{"formula": "Cu3La3Sb4", "sg": "I-43d", "xc": "HSE06 with spin-orbit coupling", "calculated band-gap energy [eV]": 0.4}
{"formula": "B12Hg2Ta3Ti4", "sg": "P-3m1", "xc": "LDA", "calculated band-gap energy [eV]": 0.0}
{"formula": "Ca2SnSrTe4", "sg": "Pmm2", "xc": "HSE06", "calculated band-gap energy [eV]": 1.1}
{"formula": "CaCu2O4Zr", "sg": "P2/c", "xc": "HSE06", "calculated band-gap energy [eV]": 3.5}
{"formula": "Lu2O7Si2", "sg": "C2/m", "xc": "DD-r²SCANH with spin-orbit coupling", "calculated band-gap energy [eV]": 8.2, "experiment": "optical gap = 7.15 eV (10 K, exciton peak in synchrotron VUV luminescence excitation)"}
{"formula": "Sc2SeTe2", "sg": "R-3m", "xc": "HSE06", "calculated band-gap energy [eV]": 0.9}
{"formula": "N2OSi2", "sg": "R-3m", "xc": "HSE06", "calculated band-gap energy [eV]": 5.5}
{"formula": "Sr5LaAlHf3Ge2O18", "sg": "C2", "xc": "HSE06", "calculated band-gap energy [eV]": 6.4}
{"formula": "Au3CuHf5", "sg": "I4mm", "xc": "r2SCAN", "calculated band-gap energy [eV]": 0.0}
{"formula": "Al2As2GaLiSe2", "sg": "P-4m2", "xc": "G0W0 with spin-orbit coupling", "calculated band-gap energy [eV]": 2.8}
{"formula": "Ag3O4ReTe", "sg": "P213", "xc": "HSE06", "calculated band-gap energy [eV]": 2.1}
{"formula": "BaFeLaO5Zn", "sg": "P4mm", "xc": "HSE06", "calculated band-gap energy [eV]": 2.2}
{"formula": "P2S31Ti15", "sg": "R3m", "xc": "HSE06+D3", "calculated band-gap energy [eV]": 0.1}
{"formula": "cubic BaO3Ru", "xc": "r2SCAN", "calculated band-gap energy [eV]": 0.0}
{"formula": "I2Si", "sg": "P63/m", "xc": "DD-r²SCANH with spin-orbit coupling", "calculated band-gap energy [eV]": 3.0}
{"formula": "CdBe2S3", "sg": "Cmc21", "xc": "r2SCAN", "calculated band-gap energy [eV]": 3.6}
{"formula": "B2CaO4(I)", "xc": "DD-r²SCANH", "calculated band-gap energy [eV]": 9.2}
{"formula": "KMg4Te4I", "sg": "P213", "xc": "HSE06", "calculated band-gap energy [eV]": 3.1}
{"formula": "AgInGe2O6", "sg": "C2/c", "xc": "an optimally tuned hybrid with spin-orbit coupling", "calculated band-gap energy [eV]": 4.8}
{"formula": "O7P2V", "sg": "I212121", "xc": "HSE06", "calculated band-gap energy [eV]": 4.3}
{"formula": "ordered Ba0.5Sr4Ca0.5Si2Se4", "sg": "R-3m", "xc": "HSE06", "calculated band-gap energy [eV]": 0.0}
{"formula": "Ni6Pt5", "sg": "P1", "xc": "r2SCAN", "calculated band-gap energy [eV]": 0.0}
{"formula": "AgInTe2", "sg": "I-42d", "xc": "HSE06", "calculated band-gap energy [eV]": 1.0, "experiment": "band gap = 0.96 eV (chalcopyrite)"}
{"formula": "AsGa3In4O13", "sg": "R-3", "xc": "HSE06", "calculated band-gap energy [eV]": 2.4}
{"formula": "Ca3CdZnAs2Se2", "sg": "R3m", "xc": "DD-RSH-CAM with spin-orbit coupling", "calculated band-gap energy [eV]": 1.9}
{"formula": "K2PdS12Si5", "sg": "P4/n", "xc": "HSE06", "calculated band-gap energy [eV]": 2.6}
{"formula": "BaMg3Te5Zn", "sg": "P213", "xc": "r²SCAN+rVV10", "calculated band-gap energy [eV]": 2.5}
{"formula": "Al4P5Sc", "sg": "Cmc21", "xc": "HSE06 with spin-orbit coupling", "calculated band-gap energy [eV]": 2.4}
{"formula": "CaO2", "sg": "C2", "case": "no spin", "xc": "r2SCAN", "calculated band-gap energy [eV]": 3.6}
{"formula": "N8Sc4WZr3", "sg": "R-3m", "xc": "r2SCAN", "calculated band-gap energy [eV]": 0.0}
{"formula": "CdCuLiS4Si", "sg": "I-4", "xc": "HSEsol", "calculated band-gap energy [eV]": 3.2}
{"formula": "Ge3O9SiSr", "sg": "P3", "xc": "HSE06", "calculated band-gap energy [eV]": 5.3}